W3CrN4 (P3m1) by DFT (PBE) → density of states within about 0.2 eV of the Fermi level 0.535 states/eV per atom, spin polarisation near the Fermi level 8.63 %
MnCoPd (P3m1, #156) by DFT-LDA (remark: doubtful: it includes the strain energy of another functional's geometry) → formation energy 0.38 eV/atom
Zr₃CN₂ (C2/m, #12), C2/m order with 56% unlike pairs by rSCAN (remark: doubtful: it includes the strain energy of another functional's geometry) → formation energy -1.74 eV/atom
SrFeO₂ (P4/mmm, #123), +1.6% biaxial strain in the (001) plane by DFT (PBEsol) → strain normal to the (001) plane -1.249 %
Ta₂O₅ (tantalum(V) oxide) (Cmmm, #65), +1% uniaxial strain along [010] by DFT (PBEsol) → volume 13.6 Å³/atom; vs lab value: unstrained Ta2O5 (Pmmm): volume = 12.73 Å³/atom (diffraction)
BeZn₃Se₄ (P3m1, #156) by SevenNet-0 (machine-learned potential) → formation energy -0.71 eV/atom
Ti3Hf2C2N3 (Imm2), +2% biaxial strain in the (001) plane by DFT (PBEsol) → density of states within about 0.2 eV of the Fermi level 0.344 states/eV per atom
CuVSSe (Pmm2, #25), +1% biaxial strain in the (001) plane by PET-OMat-S (machine-learned potential) → energy relative to the unstrained cell 0.708 meV/atom, mean in-plane stress, positive in tension 0.570 GPa
Ta2AsP (Imm2), +4.5% uniaxial strain along [010] by DFT (PBE) → lattice constant a 3.328 Å, lattice constant b 3.572 Å, lattice constant c 11.41 Å, density 11.46 g/cm³, mean distance to the nearest neighbour 2.566 Å, shortest distance from As to its first shell of neighbours 2.631 Å
WMo₂N₃ (Cmc2₁, #36), +0.75% biaxial strain in the (001) plane by DFT (PBEsol) → density of states within about 0.4 eV of the Fermi level 0.457 states/eV per atom, energy relative to the unstrained cell 2.284 meV/atom, mean in-plane stress, positive in tension 5.243 GPa
Ca₃BN₃ (P4/mmm, #123), +1.5% uniaxial strain along [100] by PET-OMat-S (machine-learned potential) → volume 15.0 Å³/atom; vs lab value: unstrained Ca3BN3 (P4/mmm): volume = 14.78 Å³/atom (diffraction)
HfGeO₄ (hafnium germanate) (Pmmm, #47) by MACE-MPA-0 (machine-learned potential) → bulk modulus 190 GPa; vs lab value: HfGeO4 (I41/a): bulk modulus = 242 GPa (high-pressure angle-dispersive powder X-ray diffraction)
CsLaBi₂O₇ (P4/mmm, #123) by DFT (r2SCAN) → density 6.910 g/cm³, mean distance to the nearest neighbour 2.233 Å, lattice constant a 4.108 Å, lattice constant c 11.42 Å, mean distance from the Bi site to its 5 nearest neighbours 2.105 Å
TlAsF₆ (thallium hexafluoroarsenate) (R3̄, #148), on the lattice of KAsF6 by DFT (r2SCAN) → calculated smallest direct gap 5.175 eV
In2GaAlSb4 (R3m) by DFT (PBE) → lattice constant a 4.546 Å, lattice constant c 44.59 Å, density 5.077 g/cm³, mean distance to the nearest neighbour 2.741 Å, shortest distance from Sb to its first shell of neighbours 2.693 Å, longest distance from Sb to its first shell of neighbours 2.871 Å
Ti₄HfCN₄ (R3m, #160) by r2SCAN+SOC → volume 10.1 Å³/atom